alpha-ZrF₄
functional: r2SCAN
shear modulus G: 58.4 GPa
E: 148 GPa
Poisson's ratio σ: 0.27
density ρ: 4.58 g/cc
modulus of hydrostatic compression: 106 GPa
universal anisotropy index A^U: 3.3
experiment: ZrF4 (monoclinic, C2/c): density 4.6 g/cm³ (single crystal)

C₃₈H₃₀CuN₄O₄ in P1̄
functional: r²SCAN+rVV10
hole mass 2° off [110]: 8.4 m_0

K₂LiCrH₆ in P3̄m1
functional: r2SCAN
formation energy from the elements: -0.34 eV per atom

Na3SiO3(OH)·H2O in P21/c
functional: r2SCAN
cell volume per atom: 10.4 Å³/atom
experiment: volume 10.53 Å³/atom (diffraction)

Ba2InAl7 in P-4m2
functional: r2SCAN
real part of the dielectric function at 633 nm: 3.1
optical dielectric constant (imaginary part, 633 nm): 33

YZn₁₃ in Fm3̄c
functional: r2SCAN
formation energy from the elements: -0.19 eV per atom

SrMgCd2F8 in P2/m
functional: r2SCAN
average Bader volume of Sr: 17.2 Å3
average Bader volume of Mg: 4.6 Å3
average Bader volume of Cd: 14.7 Å3
average Bader volume of F: 15.8 Å3

Rb₃KMg₂Sn₂ in Pm
functional: r2SCAN
average Bader volume of Rb: 34.9 Å3
average Bader volume of K: 28.1 Å3
average Bader volume of Mg: 20.8 Å3
average Bader volume of Sn: 82.1 Å3

Y₂Ni₅Cu₅ in Pmmm
functional: r2SCAN
⟨q_Bader⟩(Y): 1.72 e
⟨q_Bader⟩(Ni): -0.41 e
⟨q_Bader⟩(Cu): -0.28 e

CaLaBiTe in R3m
functional: r²SCAN+rVV10
⟨q_Bader⟩(Ca): 1.44 e
⟨q_Bader⟩(La): 1.63 e
⟨q_Bader⟩(Bi): -1.68 e
⟨q_Bader⟩(Te): -1.39 e

TiWB₂ in Amm2
functional: r2SCAN
formation energy from the elements: -0.82 eV per atom

La₂RhPdGe₄ in Amm2
functional: r2SCAN
remark: metallic, and in good metals electrons carry most of the heat
ratio of bulk modulus to shear modulus: 2.48
compressional wave velocity: 4.49 km/s
v_t: 2.30 km/s
Debye-averaged speed of sound: 2.58 km/s
Debye temperature: 278 K
minimum phonon thermal conductivity: 0.67 W m⁻¹ K⁻¹

C₁₂H₁₂AgNO₃S in P2₁
functional: HSE06
computed E_g^dir: 3.90 eV
computed band gap including spin-orbit coupling: 3.85 eV

Nb₃Fe₄B₇ in Cmcm
functional: r2SCAN
computed band gap E_g: 0.00 eV

GePTe in Pnna
functional: r²SCAN+rVV10
formation energy from the elements: 0.00 eV per atom

NaUBr₆ in C2/c
functional: r²SCAN+rVV10 shifted to the HSE06 gap
refractive index extrapolated to infinite wavelength: 1.92
ion-clamped dielectric constant: 3.67
refractive index at a wavelength of 589 nm: 2.00
long-wavelength refractive-index anisotropy: 0.008
Δn(589 nm): 0.011
constringence: 14

LaAu3Zn9 in C2/m
functional: r2SCAN
imaginary part of the interband dielectric function at 0.5 eV: 170
imaginary part of the interband dielectric function at 0.75 eV: 80
imaginary part of the interband dielectric function at 1 eV: 42
imaginary part of the interband dielectric function at 1.25 eV: 33
imaginary part of the interband dielectric function at 1.5 eV: 25
imaginary part of the interband dielectric function at 2 eV: 17

AgCoSe₂ in P2₁/m
functional: r2SCAN
cell volume per atom: 20.1 Å³/atom

Pb(SeO₃)₂ in P2₁/c
functional: HSE06
computed E_g^dir: 3.01 eV
computed band gap including spin-orbit coupling: 2.71 eV
computed E_g^dir (with SOC): 3.04 eV

Ru₂Rh₃Pt₄ in C2/m
functional: r2SCAN
n(Ru 4d) per atom summed over filled states: 7.1
band center ε_4d − E_F of occupied Ru states: -3.33 eV
n(Rh 4d) per atom summed over filled states: 8.2
band center ε_4d − E_F of occupied Rh states: -3.06 eV
n(Pt 5d) per atom summed over filled states: 8.8
band center ε_5d − E_F of occupied Pt states: -3.96 eV

MnFeIr₆ in P4/mmm
functional: r2SCAN
imaginary part of the interband dielectric function at 0.5 eV: 177
imaginary part of the interband dielectric function at 0.75 eV: 108
imaginary part of the interband dielectric function at 1 eV: 64
imaginary part of the interband dielectric function at 1.25 eV: 60
imaginary part of the interband dielectric function at 1.5 eV: 54
imaginary part of the interband dielectric function at 2 eV: 38

HfMn₄Pt₁₅ in P4/mmm
functional: r2SCAN
formation energy from the elements: -0.64 eV per atom

Sr2YCoO6 in I4/mmm
functional: r²SCAN+U shifted to the HSE06 gap
refractive index extrapolated to infinite wavelength: 2.51
ion-clamped dielectric constant: 6.30
refractive index at a wavelength of 589 nm: 3.10
long-wavelength refractive-index anisotropy: 0.089
Δn(589 nm): 0.378
direct absorption onset at α = 1 μm⁻¹: 2.05 eV

B32 LiGa
functional: r2SCAN
unscreened plasma energy of the conduction electrons: 2.16 eV
lowest plasmon energy ħω_pl: 13.65 eV
solar absorptance of an opaque sample: 43 %
visible light transmission (VLT) through a 10 nm film: 14 %
average interband contribution to Im(ε) in the 800–2500 nm range: 24